Calculated properties

## AgCu2 in P-3m1, (10-10) surface, 7.0 Å film
PBEsol results
remark: doubtful: the k-mesh, or the interpolation on it, may be too coarse
density of states within about 0.2 eV of the Fermi level: 0.287 states/eV per atom

## tetragonal PbCaSr2O in P4/mmm
PBE+D3(BJ) results
bulk modulus: 48 GPa

## wurtzite tin carbide in P6_3mc, (11-20) slab, 7.1 Å film, hydrogen-capped
PBEsol results
electron affinity: 2.17 eV

## monoclinic WTeSe in Pm
rev-vdW-DF2 results
volume: 23.1 Å³/atom

## orthorhombic Nb2O5 (niobium pentoxide) in Pmmn, (010) slab, 12.9 Å film
PBE results
ionization energy: 5.75 eV
measured: Nb2O5 (phase not stated): ionisation energy 7.79 eV

## HfNi3 in P63/mmc, Sb substituting for Hf, 1 in 6
PBEsol results
density of states within about 0.4 eV of the Fermi level: 0.519 states/eV per atom

## C54-titanium disilicide, (100) slab, 3.6 Å film
LDA results
remark: doubtful: it includes the strain energy of another functional's geometry
surface energy: 2.28 J/m2

## monoclinic Zn3Hg2CdSe6 in Cm, (010) slab, 19.0 Å film
HSE06@PBE results
calculated band gap: 1.35 eV

## In2Ga4SeS5 in Cm, sheet, 2 layers
r2SCAN+D3(BJ) results
mean distance to the nearest neighbour: 2.389 Å
height between the outermost atoms: 13.16 Å
mean spacing of the layers: 8.015 Å

## monoclinic PtPd2TiSi3Ge in Pm
PBEsol results
mean distance from Pt to its 10 nearest neighbours: 2.712 Å
mean distance from Pd to its 10 nearest neighbours: 2.718 Å

## SrCaNi4As4 in C2/m, (010) surface, 6.1 Å film
WC results
remark: doubtful: it includes the strain energy of another functional's geometry
surface energy: 1.28 J/m2

## GeSi3O8 in C2, Sb substituting for Si (site 1 of 2), 1 in 12
PBE results
remark: doubtful: it includes the strain energy of another functional's geometry
substitution energy: 6.32 eV

## trigonal AlCoW in P3_112, (0001) slab, 6.4 Å film
r2SCAN results
remark: doubtful: it includes the strain energy of another functional's geometry
surface energy: 1.79 J/m2

## monoclinic BaNCSCl in P2_1/m, (010) slab, 4.6 Å film
PBE results
electron affinity: 2.31 eV

## orthorhombic NiZrSi2 in Pmn2_1, (100) slab, 7.7 Å film
MACE-MPA-0 (machine-learned potential) results
surface energy: 1.57 J/m2

## monoclinic GeSi2N4 in P2_1/m
PBE results
remark: doubtful: it includes the strain energy of another functional's geometry
formation energy: -0.70 eV/atom

## AlGa2Nb3N8 in Pm
SevenNet-l3i5 (machine-learned potential) results
shear modulus (Hill average): 30.22 GPa
Young's modulus (Hill average): 84.33 GPa
highest zone-centre vibration of the computed cell: 863.4 cm⁻¹
energy of mixing from Ga3Nb3N8 and Al3Nb3N8 in the P-6 structure: 0.819 meV/atom
Poisson's ratio (Hill average): 0.395
longitudinal speed of sound in a polycrystal: 6.249 km/s

## CuRb3O2 in P21/c, Rb-site K (site 2 of 3), 1 in 12
PBEsol results
substitution energy: -0.05 eV

## Na3LiBr2Cl2 in Cmm2
PBE results
formation energy: -1.69 eV/atom

## rhombohedral Cs4PBr in R-3m, (11-20) slab, 9.4 Å film
PET-OMat-S (machine-learned potential) results
surface energy: 0.09 J/m2

## cubic ordered Sc0.25Al0.75N in P-43m
r2SCANh results
remark: doubtful: it includes the strain energy of another functional's geometry
energy of mixing from AlN and ScN in the F-43m structure: 92.65 meV/atom

## orthorhombic germanium monosulfide in Pnma, 2D slab, 2 layers
PBE0@PBE results
electron affinity: 2.85 eV
measured: GeS (Pnma): electron affinity 4.11 eV (photoemission ionisation energy minus band gap)

## cubic OsMnTi2 in Fm-3m, point defect Co_Mn, 1 in 8
PBE results
substitution energy: -0.55 eV

## SnSi2CGe2 in I-4m2, (100) surface, 5.5 Å film
r2SCAN results
calculated band gap: 0.00 eV